Nb₄O₉ (P4/m, tetragonal) by DFT (r2SCAN) -> average surface energy of the equilibrium crystal shape 0.46 J/m2, area fraction of the dominant facet family in the Wulff shape 52 %, flatness of the Wulff construction 1, elongation of the equilibrium crystal habit 2.58, equilibrium crystal shape (ECS) sphericity Ψ 0.83, energy of formation for a particle 5 nanometres in size -2.642 eV per atom
K2WMo2O10 (P212121) by r2SCAN+U+rVV10 -> heat of formation -2.12 eV per atom
Cu₂Os₅Hf₆Li₂Sb₆ (C2, monoclinic) by hybrid DFT (HSE06) -> calculated lowest direct bandgap 0.99 eV
orthorhombic perovskite MnCaO₃, (010) facet by DFT (r2SCAN) (remark: may be polar) -> E_surf 1.43 J/m2
AlCo₆Fe₅ (Immm, orthorhombic) by DFT (r2SCAN) -> heat of formation -0.28 eV per atom
AgTaO3 (R-3c), (10-11) surface by DFT (r2SCAN) (remark: may be polar) -> E_surf 1.36 J/m2
rutile-type ZrO₂ by DFT (r2SCAN) -> V/N 12.9 A^3/atom [measured: ZrO2 (P21/c): volume 11.74 Å³/atom (diffraction)]
Ti₂O₃ (Immm, orthorhombic), (130) facet, on: cation by r2SCAN+U (remark: with the H2O split) -> H₂O adsorption energy (ΔE_ads) at a cationic metal or metalloid center -0.95 eV, cation-site adsorption energy of H₂O relative to that of NH₃ 0.10 eV
Mg₃YCaLiN₄ (Pc, monoclinic) by hybrid DFT (HSE06) -> calculated energy gap 3.36 eV
D022 Pd₃Nb (I4/mmm, tetragonal) by DFT (r2SCAN) -> heat of formation -0.44 eV per atom
YPt5Si (P4/mmm), (112) surface by DFT (r2SCAN) -> E_surf 1.73 J/m2
Y₃O₄F (Cmc2₁, orthorhombic) by derived from the study of a defect (r2SCAN, against HSE06's band edges), and from the study of self-trapping (r2SCAN, with the carrier's self-interaction removed) -> energy cost of replacing a hole with a proton -1.63 eV
Pd8AuAl (P4/m), (121) surface by RPBE -> RPBE adsorption energy of H -0.46 eV, OH adsorption energy (RPBE) 0.16 eV, ΔE(*H) − ΔE(*OH) (GGA-RPBE) -0.62 eV
TaCo₈Se₁₈ (R3̄m, rhombohedral) by r2SCAN+rVV10 -> heat of formation -0.37 eV per atom
PdGe7V16O48 (P-1) by r2SCAN+U -> G 89 GPa, Young's modulus 230 GPa
NaCrF6 (Pnma), (101) surface by r2SCAN+U+rVV10 -> ionisation energy 8.76 eV